DFT results

Within SOGGA, Au$_{6}$Cu (P4/mmm, No. 123) is found to have an average volume per atom of 17.3 Å³/atom. Within r²SCAN, TiMoSi$_{2}$C$_{4}$ (P3m1, No. 156) (under an applied pressure of 12 GPa) is found to have a unit-cell edge length a of 3.109 Å, a unit-cell parameter c of 10.60 Å, a mass per unit volume of 4.643 g/cm3, an average nearest-neighbor distance of 1.894 Å, a smallest first-neighbour distance of titanium of 1.937 Å and a distance from titanium to the furthest atom in its first coordination sphere of 2.087 Å. Cd$_{4}$SnGeO$_{8}$ (C2/m, No. 12) was studied in HSE12, where its bulk modulus K equals 144 GPa. Ag$_{4}$ZnCuAl$_{2}$ (Cmmm, No. 65) (at the lattice parameters of Pd$_{4}$ZnCuAl$_{2}$) was studied in r²SCAN (remark: without LO-TO splitting), where its highest Γ-point phonon frequency equals 313 cm-1. Within r²SCAN, zinc-blende CdS (F$\bar{4}$3m, No. 216) (uniaxially strained by +2.4% along [111]) is found to have a unit-cell edge length a of 5.896 Å, a mass per unit volume of 4.684 g/cm3, an average nearest-neighbor distance of 2.551 Å, a smallest first-neighbour distance of sulfur of 2.551 Å, a distance from sulfur to the furthest atom in its first coordination sphere of 2.561 Å and an average lateral strain of -0.741 %. Experiment gives unstrained CdS (cubic, F-43m) a = 5.82 Å (X-ray diffraction) and a density of 4.82 g/cm³. MgZn$_{7}$SSe$_{7}$ (P3m1, No. 156) was studied in GGA-PBEsol, where its calculated band gap E$_{g}$ equals 1.34 eV. Ga$_{2}$Al$_{2}$PSb$_{3}$ (Fmm2, No. 42) was studied in WC, where its formation energy per atom equals -0.20 eV atom⁻¹. Within PET-MAD-S 1.6 (machine-learned potential), Rb$_{3}$AuI$_{2}$ (I4/mmm, No. 139) is found to have a bulk modulus K of 10 GPa. Within r²SCAN, PbGeSiN$_{4}$ (Imma, No. 74) is found to have a hole effective mass (harmonic mean over directions) of 0.589 m_0. Within HSE, Sc$_{2}$AsTe (P6$_{3}$/mmc, No. 194) is found to have a calculated band gap E$_{g}$ of 0.00 eV. Within DFT-LDA, MgTlO$_{6}$I (P312, No. 149) is found to have a conduction-band effective mass of 0.21 m_0. ordered Zr$_{0.5}$Ti$_{2.5}$Te$_{2}$ (Cmmm, No. 65) was studied in rVV10, where its average volume per atom equals 23.2 Å³/atom. ScYSe$_{3}$ (P2$_{1}$/m, No. 11) (at the lattice parameters of ScBiSe$_{3}$) was studied in r²SCAN, where its calculated minimum vertical band gap equals 1.497 eV. LaRbS2 (P-3m1) was studied in RS-DDH, where its calculated band gap E$_{g}$ equals 4.09 eV. In the lab, LaRbS2 (R-3m) shows a band gap of 3.84 eV (doped, band edge in photoluminescence excitation). AuAs$_{3}$O$_{8}$ (C2/m, No. 12) was studied in HSE, where its calculated minimum vertical band gap equals 2.275 eV. Li$_{4}$CaAs$_{2}$ (R$\bar{3}$m, No. 166) was studied in PET-OMat-S+D3(BJ) (machine-learned potential), where its bulk modulus K equals 45 GPa. NbWMo$_{2}$Si$_{8}$ (P4/mmm, No. 123) was studied in HISS, where its average volume per atom equals 13.4 Å³/atom. Na3TaS4 (I-42m) was studied in SevenNet-0 (machine-learned potential), where its second-order elastic constant C$_{44}$ equals 6.63 GPa, its Poisson's ratio ν$_{H}$ in the Hill approximation equals 0.389, its v$_{L}$ (polycrystal) equals 3.277 km/s, its aggregate shear-wave velocity V$_{S}$ equals 1.395 km/s and its θ$_{D}$^el equals 153.1 K. Within r²SCAN, Ba4SrAu2S7O (Cm) (+3% biaxial strain in the (100) plane, other dimensions held) is found to have a ΔE vs. the undeformed cell of 11.07 meV atom⁻¹ and an average of the two in-plane principal stresses (tension taken as positive) of 2.032 GPa. Ca2SiGeO6 (Pmc21) was studied in HSE, where its calculated band gap E$_{g}$ equals 5.78 eV. Mg$_{2}$Hg$_{2}$ZnS$_{5}$ (R3m, No. 160) was studied in r2SCAN+D4, where its calculated band gap E$_{g}$ equals 1.23 eV. Within r²SCAN, Au$_{4}$Zn (I4/mmm, No. 139) is found to have a near-Fermi-level density of states (DOS, window half-width ≈ 0.2 eV) of 0.264 states/eV per atom, a direction-averaged Drude plasma frequency of 8.414 eV, an in-plane Drude plasma frequency of 8.521 eV, a ħω_p,c of 8.194 eV, a (ρλ)_avg over directions of 9.093 10⁻¹⁶ Ω m² and a product of resistivity and electron mean free path in the ab plane of 8.645 10⁻¹⁶ Ω m². Within r²SCAN, L12 CoPt$_{3}$ (+3.6% shear deformation between [110] and [001]) (remark: without LO-TO splitting) is found to have a highest Γ-point phonon frequency of 206 cm-1. CuAlTe$_{2}$ (R3m, No. 160) (uniaxially strained by +4.5% along [1$\bar{1}$00]) was studied in GGA-PBEsol, where its near-Fermi-level density of states (DOS, window half-width ≈ 0.2 eV) equals 0.118 states/eV per atom, its ΔE vs. the undeformed cell equals 9.415 meV atom⁻¹ and its uniaxial stress (+ tensile, − compressive) equals 2.635 GPa. Within MS-PBEl, Zr$_{3}$SnO$_{8}$ (I$\bar{4}$2m, No. 121) is found to have an average volume per atom of 11.6 Å³/atom. Within PET-OMat-S (machine-learned potential), Co$_{2}$AlSi$_{2}$ (P$\bar{3}$m1, No. 164) (ε$_{biax}$ = +3% in the (0001) plane) is found to have an average volume per atom of 13.0 Å³/atom. Within PET-OMat-S (machine-learned potential), LaPdGe2Sn (I4mm) is found to have a lowest optical phonon frequency at Γ (imaginary shown as negative) of 53.22 cm-1. fluorite-type PtAl$_{2}$ (uniaxially strained by -2.4% along [111]) was studied in r²SCAN (remark: without LO-TO splitting), where its highest Γ-point phonon frequency equals 302 cm-1. Within HSE, GePbS$_{4}$ (I$\bar{4}$, No. 82) is found to have a formation energy per atom of -0.17 eV atom⁻¹. CdZn$_{2}$S$_{2}$Se (R3m, No. 160) was studied in M06-SX, where its average volume per atom equals 22.4 Å³/atom. C (Fd$\bar{3}$m, No. 227) (uniaxially strained by +2.4% along [111]) was studied in HSE12s, where its calculated minimum vertical band gap equals 6.579 eV. Measurements on unstrained C (diamond, Fd-3m) find a smallest direct gap of 7.4 eV (300 K). Within SCAN+rVV10, AgO (P4$_{2}$/mmc, No. 131) is found to have a formation energy per atom of -0.24 eV atom⁻¹. In the lab, Ag2O2 (P21/c) shows a formation enthalpy of -24.3 kJ/mol (single crystal, 298 K).